First-principles data

1. FeSe (P4/nmm), sheet, 3 layers: rev-vdW-DF2 (remark: doubtful) work function φ 4.6 eV [measured: FeSe (P4/nmm): work function 5.05 eV (on the (001) face, by laser photoemission, on a cleaved crystal)]
2. O2 Se1 Y2 (No. 164): GGA-PBE cell volume per atom 18 Å³ per atom
3. Cd3 Hg1 S4 (No. 38), gallium substitutional on mercury, 1 in 4: r²SCAN a 4.194 Å, lattice constant b 8.300 Å, c lattice constant 11.70 Å, average nearest-neighbor distance at the 4-coordinate dopant site 2.315 Å, lattice volume change on a per-atom basis -0.681 %
4. KScO2 (R-3m), (11-20) surface, 6.4 Å film: LDA ionisation energy 4.3 eV
5. Fe2 Pd1 Pt1(110) surface (No. 47), 6.5 Å film: LDA density of states within about 0.2 eV of the Fermi energy 0.876 states/eV per atom, spin polarization P close to the Fermi level -67.39 %, maximum atom-resolved spin moment 3.067 μB
6. SiO2 (P1), neutral O vacancy (site 4 of 8), 24-atom cell: HSE computed largest Eg near the Fermi energy 6.293 eV, computed occupied-unoccupied gap 6.293 eV [measured: undoped SiO2 (amorphous, fused silica): band gap 9.0 eV (298 K)]
7. defect chalcopyrite CdGa₂Se₄, neutral selenium-site vacancy, under +3% of biaxial strain in the (001) plane, 35-atom cell: LDA computed largest Eg near the Fermi energy 1.428 eV, computed occupied-unoccupied gap 1.428 eV [measured: undoped CdGa2Se4 (I-4): band gap 2.43 eV (single crystal, photoelectric measurements)]
8. Ge7 Si3 (No. 8), boron substitutional on silicon (site 3 of 3), 1 in 9: r²SCAN (remark: doubtful: it includes the strain energy of another functional's geometry) energy of substitution 0.9 eV
9. ThPdSn (F-43m), (110) surface, 9.5 Å film: GGA-PBEsol surface energy 1.5 J m-2
10. Ge1 O2, thin film exposing the (0001) face, about 10 Å thick: HSE ionisation energy 9.6 eV
11. Nb1 Ni1 Si1(110) surface (No. 216), 9.9 Å film: optB88-vdW computed electronic band gap 0.0 eV
12. rock salt CdO(001) surface, 16.7 Å film: GGA-PBE mean nearest-neighbor separation 2.386 Å, distance between the top and bottom atomic planes of the slab 14.36 Å, shortest interatomic distance d_min 2.379 Å
13. S1 Sb2 Se1 Te1 (No. 6), two-dimensional crystal, 2 layers: PBE+D3(BJ) cleaving energy 0.4 J m-2
14. CuPt-ordered Ga₂PAs(112̄0) surface, 8.0 Å film: revPBE ionisation energy 5.1 eV
15. GaAlN2 (R3m), (11-20) surface, 6.3 Å film: rSCAN ionisation energy 6.0 eV
16. Al2 As1 P1 (No. 160): SCAN computed Eg (direct) 2.591 eV
17. Ge2 N4 Sn1 (No. 9): GGA-PBE electron band mass 0.13 mₑ
18. Ni2 P1(101̄0) surface (No. 189), 10.1 Å film: r²SCAN density of states within about 0.2 eV of the Fermi energy 0.533 states/eV per atom
19. Ge1 O12 Si4 Zr1 (No. 21): r²SCAN cell volume per atom 16 Å³ per atom
20. Sn2SiGe7 (Cm): MACE-MPA-0 (machine-learned potential) B0 63 GPa
21. Br2 Cl3 K5 (No. 12), neutral bromine-site vacancy, 30-atom cell, from the pure elements: PBE+D3(BJ) (remark: doubtful: it includes the strain energy of another functional's geometry) E_form 4.6 eV
22. Ca2Si2AsP2Br3 (Cm): PET-OMat-S (machine-learned potential) (remark: doubtful: the cell and its end members may not have kept one structure) excess enthalpy over a mechanical mixture of Cm Ca₂Si₂As₃Br₃ and Cm Ca₂Si₂P₃Br₃ 0.882 meV per atom
23. Ge3 Si4 Sn1 (No. 221): GGA-PBEsol ΔHf 0.3 eV atom⁻¹
24. L10 PdPt: TPSS (remark: doubtful: it includes the strain energy of another functional's geometry) mixing energy relative to Pt and Pd in the Fm3̄m structure -27.86 meV per atom